Simulation summary

compound & space group & system & experimental value & method & remark & computed band gap E$_g$ [eV] \\
\hline
HfSnPtTe6 & P3m1 & at 1.5 GPa & - & HSE06+D3(BJ) & - & 0.0 \\
Mn$_6$ZnSn & No. 6 & under 4 GPa & - & DFT-HSE06 & - & 0.0 \\
CaS$_2$C$_2$O$_6$F$_6$ & No. 148 & - & - & LC-ωPBE & - & 14.3 \\
HfTi$_3$MoS$_{10}$ & No. 156 & with the lattice vectors of HfTi$_3$MoSe$_{10}$ & - & DFT-HSE06 & - & 0.0 \\
PtNiSi & P4/nmm & - & PtNiSi (P-62m): band gap 0 eV (metallic, no gap) & HSEsol & - & 0.0 \\
HfZrW$_2$Si$_2$ & No. 38 & with the lattice vectors of HfTiW$_2$Si$_2$ & - & DFT-r2SCAN & - & 0.0 \\
Rb$_2$Au$_6$SnGe & No. 160 & - & - & DFT-PBEsol & - & 0.0 \\
La$_2$PdPtAl$_2$N$_2$ & No. 11 & - & - & DFT-PBEsol & - & 0.0 \\
CuZnHgBS$_4$ & No. 82 & with the lattice vectors of CuZnHgBSe$_4$ & - & DFT-HSE06 & - & 1.4 \\
In3GaTeSe2S & P1 & - & - & r²SCAN+D3(BJ) & - & 0.9 \\
NaSbO3 & Cmcm & -2% uniaxial strain along [010] & unstrained NaSbO3 (ilmenite, R-3): band gap 3.6 eV & optB88-vdW & - & 1.2 \\
Al3Se2S & P3m1 & at 3 GPa & - & r²SCAN+D3(BJ) & - & 1.3 \\
La$_4$NiO$_8$ & No. 65 & strained +3% in shear between [010] and [001] & - & WC & doubtful: the cells may differ in a second way, such as a distortion that only some of them made, so their differences needn't come from the stated change & 0.9 \\
C5BCl2MnO5 & Fdd2 & at 3 GPa & - & r²SCAN0 & - & 6.0 \\
Ag$_2$CdGeS$_3$Te & No. 8 & - & - & DFT-PBEsol & doubtful: the gap is so narrow that the bands may be crossed or inverted & 0.1 \\
Pb$_2$Zn$_5$S$_7$ & No. 160 & - & - & DFT-r2SCAN & - & 0.3 \\
PbBiTe3 & P21/m & - & - & SCAN & - & 0.0 \\
Sn$_3$S$_2$Se$_4$ & No. 164 & P$\bar{3}$m1 atomic arrangement with 33% mixed pairs & - & HSEsol & - & 1.2 \\
ScCo$_2$Sn & No. 123 & P4/mmm atomic arrangement with 67% mixed pairs & - & DFT-r2SCAN & - & 0.0 \\
CaP$_4$ & No. 14 & - & - & HSEsol & - & 1.0 \\
TaTcIrGa & No. 131 & - & - & DFT-HSE06 & - & 0.0 \\
MoGa$_6$ & No. 225 & - & - & DFT-PBEsol & - & 0.0 \\
Y$_2$CI$_2$ & No. 164 & - & - & rev-vdW-DF2 & - & 0.4 \\
C$_2$H$_{12}$In$_2$N$_2$ & No. 14 & - & - & r²SCAN+D3(BJ) & - & 4.4 \\
SrMg$_2$Zn$_6$ & No. 71 & - & - & DFT-HSE06 & - & 0.0 \\
Pd$_3$PtCu$_4$ & No. 123 & P4/mmm atomic arrangement with 33% mixed pairs & - & DFT-HSE06 & - & 0.0 \\
C$_{10}$H$_{22}$Cl$_4$Se$_2$Sn & No. 15 & - & - & DFT (LDA) & - & 2.8 \\
Ti5Se4 & I4/m & at 7.5 GPa & - & DFT-PBEsol & - & 0.0 \\
Ba$_2$UCoO$_6$ & No. 225 & - & - & DFT-HSE06 & doubtful & 2.4 \\
HfW2N3 & P21/m & - & - & rev-vdW-DF2 & - & 0.0 \\
Na2SiSe3 & Cmc21 & -1% biaxial strain in the (001) plane & - & M08-HX & - & 5.2 \\
CsNaMg$_2$P$_2$ & No. 99 & - & - & PBEsol+SOC & - & 1.1 \\